{"compound": "Cd2Hg3Se3Te2", "space_group": "R3m", "method": "MACE-MPA-0 (machine-learned potential)", "elastic constant C44 [GPa]": 11.24, "Poisson's ratio (Hill average)": 0.340, "longitudinal speed of sound in a polycrystal [km/s]": 2.889, "transverse speed of sound in a polycrystal [km/s]": 1.421, "elastic Debye temperature [K]": 147.7}
{"compound": "NaSnClBr2", "space_group": "P4/mmm", "method": "DFT (LDA)", "mean electron effective mass [m_e]": 0.10}
{"compound": "orthorhombic Pb2SbVO6", "space_group": "Amm2", "method": "DFT-PBE", "volume [Å³/atom]": 19}
{"compound": "anatase hafnium oxide", "method": "PET-OMAD-S (machine-learned potential)", "volume [Å³/atom]": 14, "expt.": "HfO2 (P21/c): volume 11.53 Å³/atom (diffraction)"}